{"compound": "PbGe5", "space_group": "Imm2", "method": "DFT-PBEsol", "minimum optical phonon frequency ω_min at the Γ point (imaginary modes negative) [cm-1]": 42.52}
{"compound": "Sb2S2Se", "space_group": "R-3m", "method": "PBEsol+D3(BJ)", "calculated lowest direct bandgap [eV]": 0.579, "observed": "Sb2S2Se (alloy, Pnma): band gap = 1.42 eV (film, optical transmission)"}
{"compound": "NaIrTe2", "space_group": "P63/mmc", "system": "+0.75% biaxial strain in the (0001) plane", "method": "DFT-HSE06", "cell length a [angstrom]": 4.054, "cell length c [angstrom]": 14.72, "ρ_calc [g/cm^3]": 7.457, "⟨d_NN⟩ [angstrom]": 2.844, "shortest Na–neighbor distance in the first coordination shell [angstrom]": 3.334, "longest Na–X distance (X = first-shell neighbor) [angstrom]": 3.334}
{"compound": "Ag2ZnSiS4", "space_group": "I-4", "method": "SevenNet-0 (machine-learned potential)", "volume [Å³/atom]": 21.4}
{"compound": "KAsS2", "space_group": "P-3m1", "method": "DFT-r2SCAN", "ΔH_f [eV atom⁻¹]": -0.60}
{"compound": "K2Li2SeTe", "space_group": "P4mm", "system": "-1.2% uniaxial strain along [110]", "method": "mBEEF", "volume [Å³/atom]": 26.8}
{"compound": "NaAlVO4", "space_group": "I-4", "method": "HSEsol", "calculated electronic band gap [eV]": 2.47}
{"compound": "La3AlO", "space_group": "Pm-3m", "method": "DFT-PBEsol", "volume [Å³/atom]": 24.5}
{"compound": "TaRu4Al3", "space_group": "Pmmm", "method": "DFT-PBEsol", "bulk modulus B [GPa]": 234}
{"compound": "cubic Si3N4", "system": "+3.6% shear strain between [001] and [110]", "method": "DFT-PBEsol", "total (electronic + ionic) dielectric constant": 12.6, "observed": "unstrained Si3N4 (amorphous): static permittivity = 7 (low-frequency)"}
{"compound": "HfCuGa", "space_group": "P-6m2", "method": "optB88-vdW", "calculated electronic band gap [eV]": 0.00}
{"compound": "ScGa2Al3", "space_group": "P-4m2", "method": "TM", "density of states within about 0.2 eV of the Fermi energy [states/eV per atom]": 0.505}
{"compound": "Hf6Nb2WIn3", "space_group": "Cmmm", "method": "DFT-HSE06", "calculated electronic band gap [eV]": 0.00}
{"compound": "FePtNi10", "space_group": "C2/m", "system": "-2.4% uniaxial strain along [010]", "method": "r2SCAN+rVV10", "magnetic moment [Bohr magnetons per atom]": 0.91}
{"compound": "Hg5SSeTe3", "space_group": "R3m", "system": "-2% uniaxial strain along [0001]", "method": "DFT-HSE06", "calculated electronic band gap [eV]": 0.00}
{"compound": "Ta2O5", "space_group": "Cmmm", "system": "at 3 GPa", "method": "DFT-r2SCAN", "volume [Å³/atom]": 13.7, "observed": "Ta2O5 (Pmmm) at ambient pressure: volume = 12.73 Å³/atom (diffraction)"}
{"compound": "K2CaCdBiSb", "space_group": "I212121", "method": "PBEsol+U+SOC", "calculated electronic band gap [eV]": 0.18}
{"compound": "CsRbBr2F2", "space_group": "I4mm", "method": "optPBE-vdW", "C13 [GPa]": 12.02, "C33 [GPa]": 50.48, "C44 [GPa]": 3.34, "ν (Hill average)": 0.342, "v_L (polycrystal) [km s⁻¹]": 2.766, "transverse elastic wave velocity in the polycrystal [km s⁻¹]": 1.357}
{"compound": "ferroelectric LiTaO3", "space_group": "R3c", "system": "+1.5% biaxial strain in the (0001) plane", "method": "PET-OMat-S+D3(BJ) (machine-learned potential)", "volume [Å³/atom]": 10.8, "observed": "unstrained LiTaO3 (R3c): volume = 10.56 Å³/atom (diffraction)"}
{"compound": "KHCl2", "space_group": "I4/mcm", "method": "DFT-r2SCAN", "remark": "doubtful", "hole effective mass (harmonic mean over directions) [m_e]": 1.393}
{"compound": "SrCu4As2", "space_group": "R-3m", "method": "DFT-r2SCAN", "remark": "without LO-TO splitting", "highest-frequency Γ mode without LO–TO splitting [cm-1]": 202}
{"compound": "D03 Cu3Al", "system": "+0.75% uniaxial strain along [111]", "method": "BLYP", "remark": "without LO-TO splitting", "highest-frequency Γ mode without LO–TO splitting [cm-1]": 262}
{"compound": "SrRhZnAl2", "space_group": "I4mm", "method": "DFT-PBEsol", "bulk modulus B [GPa]": 72}
{"compound": "Rh2PdAl3", "space_group": "P4/mmm", "method": "DFT-PBEsol", "(ρλ)_c [10⁻¹⁶ Ω m²]": 9.272, "ν (Hill average)": 0.323, "v_L (polycrystal) [km s⁻¹]": 6.097, "transverse elastic wave velocity in the polycrystal [km s⁻¹]": 3.115, "elastic-constant Debye temperature T_D [K]": 436.6}
{"compound": "Mg4PdAg", "space_group": "P4/mmm", "method": "DFT-r2SCAN", "(ρλ)_c [10⁻¹⁶ Ω m²]": 11.38}
{"compound": "ordered BeSe0.25Te0.75", "space_group": "P-4m2", "system": "at 6 GPa", "method": "DFT-PBEsol", "calculated lowest direct bandgap [eV]": 1.516}
{"compound": "Ba2YAlO5", "space_group": "Imma", "method": "DFT (LDA)", "remark": "doubtful: it includes the strain energy of another functional's geometry", "ΔH_f [eV atom⁻¹]": -3.44}
{"compound": "NaSbSe2", "space_group": "R-3m", "method": "DFT-HSE06", "volume [Å³/atom]": 25.8}
{"compound": "Sr3GaPO3", "space_group": "P63/mmc", "method": "DFT-PBEsol", "ΔH_f [eV atom⁻¹]": -1.93}
{"compound": "InSiTe3", "space_group": "P-31m", "system": "+2.4% biaxial strain in the (0001) plane", "method": "rVV10", "calculated electronic band gap [eV]": 0.00}
{"compound": "CsBeBr3", "space_group": "Cmc21", "method": "DFT-PBEsol", "volume [Å³/atom]": 32.8}
{"compound": "thortveitite-type Sc2Ge2O7", "space_group": "C2/m", "method": "DFT-PBEsol", "volume [Å³/atom]": 12.4}